Compound & Space group & Case & Method & Remark & Result & experiment \\
\hline
Mn$_2$O$_9$Ta$_2$V$_2$ & P$\bar{3}$c1 & - & r2SCAN & - & magnetic moment 0.00 μ_B/atom & - \\
AgCl (silver monochloride) & P6$_3$mc & - & LDA & - & calculated minimum direct band gap 0.812 eV & AgCl (Fm-3m): smallest direct gap 5.1 eV (roughly, at an unstated temperature, from the absorption edge) \\
AlGa$_5$N$_6$ & P3m1 & +0.5% [11$\bar{2}$0] uniaxial strain & PBEsol & - & lattice parameter a 3.170 Å; c 15.45 Å; mass per unit volume 5.658 g cm⁻³; avg. NN distance r$_{NN}$ 1.931 Å; minimum distance from N to its nearest neighbors 1.896 Å; maximum first-shell bond length around nitrogen 1.958 Å & - \\
CoGa$_2$Ru & Fm$\bar{3}$m & - & WC & - & volume per atom 12.6 Å3/atom & - \\
YbHfWO6 & P4mm & - & r2SCAN & doubtful: it includes the strain energy of another functional's geometry & formation energy per atom -3.06 eV/atom & - \\
AlAs$_3$Ga$_2$ & P3m1 & biaxial ε$_∥$ = -1.5%, (0001) plane & PBEsol & - & hole eff. mass (directional harmonic avg.) 0.132 m_0; E(ε) − E(0) 5.565 meV atom⁻¹; direction-averaged in-plane stress σ$_{ip}$ (positive for tension) -2.553 GPa & - \\
Ni$_3$Sb & P6$_3$/mmc & biaxial ε$_∥$ = +1%, (0001) plane & PBEsol & without LO-TO splitting & highest Γ-point phonon frequency 269 cm^-1 & - \\
N$_3$Sc$_2$Y & P2/m & - & r2SCAN & doubtful & conduction-band effective mass 0.23 m_0 & - \\
CdMg$_3$S$_4$ & Amm2 & - & HSE06@PBE & - & calculated minimum direct band gap 3.573 eV & - \\
ZnGa$_2$Se$_4$ (zinc selenogallate) & Ama2 & (001) biaxial strain, ε$_∥$ = +1%, ε$_⊥$ = 0 & PBEsol & - & calculated energy gap 0.74 eV & unstrained ZnGa2Se4 (phase not stated): band gap 2.2 eV (298 K, approximate value) \\
Co$_3$Fe$_4$Ni & I4/mmm & biaxial ε$_∥$ = -1.2%, (100) plane & PBE & - & DOS within ~0.2 eV of E$_F$ 1.038 states/eV per atom; spin polarisation of the electronic states near the Fermi level -70.21 %; maximum local spin moment 2.766 μ_B; E(ε) − E(0) 3.796 meV atom⁻¹; direction-averaged in-plane stress σ$_{ip}$ (positive for tension) -4.451 GPa & - \\
Ba$_2$O$_6$RuTa & P4/mmm & - & revPBE & - & magnetic moment 0.10 μ_B/atom & - \\
Ag$_2$Cu$_4$NiPt & P4/mmm & (001) biaxial strain, ε$_∥$ = +2.4%, ε$_⊥$ = 0 & PBEsol & - & avg. NN distance r$_{NN}$ 2.595 Å; minimum distance from Pt to its nearest neighbors 2.626 Å; maximum first-shell bond length around platinum 3.088 Å & - \\
Mo$_2$NbS$_8$W & P3m1 & +0.75% [1$\bar{1}$00] uniaxial strain & PBE+D3(BJ) & - & calculated energy gap 0.00 eV & - \\
NaCl-type indium(II) telluride & - & external pressure of 4 GPa & LAK & - & calculated energy gap 0.00 eV & InTe (tetragonal TlSe-type, I4/mcm) at ambient pressure: band gap 0.4 eV (77 K, scanning tunnelling spectroscopy) \\
O$_6$Ti$_2$Zr & C2 & biaxial ε$_∥$ = +1.5%, (100) plane & PBEsol & doubtful & hole eff. mass (directional harmonic avg.) 1.721 m_0 & - \\
BC$_3$V$_6$ & Amm2 & at the lattice parameters of Nb$_6$BC$_3$ & r²SCAN+SOC & - & DOS within ~0.2 eV of E$_F$ 0.529 states/eV per atom & - \\
Si$_5$WZr$_4$ & R$\bar{3}$m & external pressure of 4 GPa & r2SCAN & - & lattice parameter a 3.735 Å; c 45.32 Å; mass per unit volume 6.269 g cm⁻³; avg. NN distance r$_{NN}$ 2.617 Å; minimum distance from Si to its nearest neighbors 2.492 Å; maximum first-shell bond length around silicon 2.675 Å & - \\
NbMoSe2Te2 & - & sheet & LDA (VWN) & - & DOS within ~0.2 eV of E$_F$ 0.462 states/eV per atom & - \\
MnFe2 & P-3m1 & - & revTPSS & - & DOS within ~0.2 eV of E$_F$ 1.046 states/eV per atom; average electron speed at the Fermi level 3.121 10⁵ m/s; spin polarisation of the electronic states near the Fermi level 51.84 %; maximum local spin moment 2.089 μ_B & - \\
Co$_2$Cs$_2$O$_7$Sc$_2$ & C2/m & - & r2SCAN & - & maximum local spin moment 2.870 μ_B & - \\
C$_4$GeSi$_4$Sn & P3m1 & - & MACE-MPA-0 (machine-learned potential) & doubtful: it relaxed to a cell whose proportions differ from the given one's by over 8% & B$_0$ 129 GPa & - \\
N$_6$Ta$_5$W & Pmm2 & - & LDA & doubtful: it includes the strain energy of another functional's geometry & formation energy per atom -1.44 eV/atom & - \\
CdI2-type zirconium(IV) selenide & - & - & r²SCAN+D3(BJ) & - & volume per atom 25.5 Å3/atom & - \\
AuPdSn$_8$ & C222 & +1.6% strain along the [010] axis, no transverse cell relaxation & MACE-MPA-0 (machine-learned potential) & - & E(ε) − E(0) 1.443 meV atom⁻¹; uniaxial tensile stress (negative in compression) 1.109 GPa & - \\
CoIr$_2$O$_6$Pt & P2/m & - & PBE+U & - & formation energy per atom -1.08 eV/atom & - \\
SnSi2 & C2/m & +1% uniaxial strain along [001] & PBEsol & - & DOS within ~0.4 eV of E$_F$ 0.163 states/eV per atom; E(ε) − E(0) 0.682 meV atom⁻¹; uniaxial tensile stress (negative in compression) 0.936 GPa & - \\
rutile chromium(IV) oxide & - & starting from the rutile prototype & r2SCAN & - & magnetic moment 0.67 μ_B/atom & saturation moment per atom 0.667 μB (rutile) \\
Bi$_2$O$_6$SnZn & Cm & - & r²SCAN+rVV10 & doubtful: it includes the strain energy of another functional's geometry & formation energy per atom -1.50 eV/atom & - \\
beta-quartz germanium(IV) oxide & - & - & PBE & doubtful: it includes the strain energy of another functional's geometry & energy difference ΔE with respect to the Ima2 phase 58.59 meV atom⁻¹ & - \\
C$_3$N$_3$Ru$_2$Ta$_4$ & P$\bar{6}$2m & biaxial ε$_∥$ = -3%, (10$\bar{1}$0) plane & PET-OMAD-S (machine-learned potential) & - & volume per atom 10.1 Å3/atom & - \\
B2NP & Cmm2 & - & HSE06@PBE & - & calculated energy gap 1.42 eV & - \\